Computed values

With DFT (LDA), we obtain for cubic perovskite RbMgH3 a calculated band gap Eg of 2.07 eV.
Calculations on a (10-10) film of GaN (about 14 Å thick, with Al for the outermost Ga) with HSE06@PBE yield a calculated band gap Eg of 3.02 eV.
Calculations on the HgZnS2 (11-20) surface (space group R3m, No. 160) (6.0 Å film) with HSE06@PBE yield a calculated band gap Eg of 2.44 eV.
Calculations on a sheet of ZrPtS2Se2 (space group Pm, No. 6) (1 layer) with r²SCAN+D3(BJ) yield a calculated band gap Eg of 0.84 eV.
With DFT (PBE), we obtain for Ba3Pb7Ge2 (space group C2/m) a calculated band gap Eg of 0.00 eV.
Calculations on the TiGa3 (111) surface (space group Pm-3m, No. 221) (9.1 Å film) with WC yield a calculated band gap Eg of 0.00 eV. Experimentally, bulk TiGa3 (tetragonal, I4/mmm) has a band gap of 0 eV (a metal, no gap).
Calculations on WMoTe4 (space group Pmma, No. 51) with DFT (LDA) yield a calculated band gap Eg of 0.76 eV.
With DFT (PBEsol), we obtain for a (0001) film of Mn3Sn (about 8 Å thick, with Ni for the outermost Mn) a calculated band gap Eg of 0.00 eV.
With DFT (LDA), we obtain for the wurtzite CdSe (11-20) surface (space group P63mc, No. 186) (6.4 Å film) a calculated band gap Eg of 1.62 eV. When bulk CdSe (α, P63mc) is measured, the band gap is 1.74 eV (298 K).
Calculations on MgZnO2 (space group P-4m2) with DFT (r2SCAN) yield a calculated band gap Eg of 2.51 eV. In experiments on MgZnO2 (alloy, P63mc), the band gap is 4.5 eV (film).
With r²SCAN0, we obtain for Y2GeI2 (space group R-3m, No. 166) a calculated band gap Eg of 1.36 eV.
With DFT (LDA), we obtain for the BaNiS2 (100) surface (space group P4/nmm, No. 129) (10.8 Å film) a calculated band gap Eg of 0.00 eV.
Calculations on the D011 NiAl3 (010) surface (3.7 Å film) with DFT (r2SCAN) yield a calculated band gap Eg of 0.00 eV. In experiments on bulk NiAl3 (Pnma), the band gap is 0 eV (metallic, no gap).
Calculations on Al2InGaO6 (space group R3, No. 146) with GW (G₀W₀@PBE) yield a calculated band gap Eg of 5.35 eV.
Calculations on WMo3S6Te2 (space group Pm, No. 6) with optB88-vdW (remark: doubtful: the gap is so narrow that the bands may be crossed or inverted) yield a calculated band gap Eg of 0.03 eV.
Calculations on the (10-10) surface of Pb3STe2 (space group P-3m1) (11.7 Å film) with DFT (PBEsol) yield a calculated band gap Eg of 0.39 eV.
Calculations on the WMoGe2Si2 (100) surface (space group C2/m, No. 12) (8.0 Å film) with optB86b-vdW yield a calculated band gap Eg of 0.00 eV.
Calculations on the TiSb2 (101) surface (space group I4/mcm, No. 140) (10.8 Å film) with DFT (r2SCAN) yield a calculated band gap Eg of 0.00 eV.
Calculations on Hg4S2TeSe (space group Pm, No. 6) with DFT (PBEsol) yield a calculated band gap Eg of 0.00 eV.
Calculations on LiInTe2 (space group P3m1, No. 156) with HSE06+D3(BJ) yield a calculated band gap Eg of 0.69 eV. Experiment gives LiInTe2 (tetragonal, I-42d) a band gap of 1.5 eV (direct).
With PW91, we obtain for Al3BAs4 (space group P-43m, No. 215) a calculated band gap Eg of 0.58 eV.
With DFT (r2SCAN), we obtain for the alpha-MoB2 (10-11) surface (space group P6/mmm, No. 191) (10.2 Å film) a calculated band gap Eg of 0.00 eV. Measurements on bulk MoB2 (hexagonal, P6/mmm) find a band gap of 0 eV (metallic, no gap).
Calculations on the (11-20) surface of TlYS2 (space group R-3m) (7.9 Å film) with GLLB-SC yield a calculated band gap Eg of 3.56 eV.
Calculations on In3GaAl2N6 (space group Cm, No. 8) with hybrid DFT (HSE06) yield a calculated band gap Eg of 2.04 eV.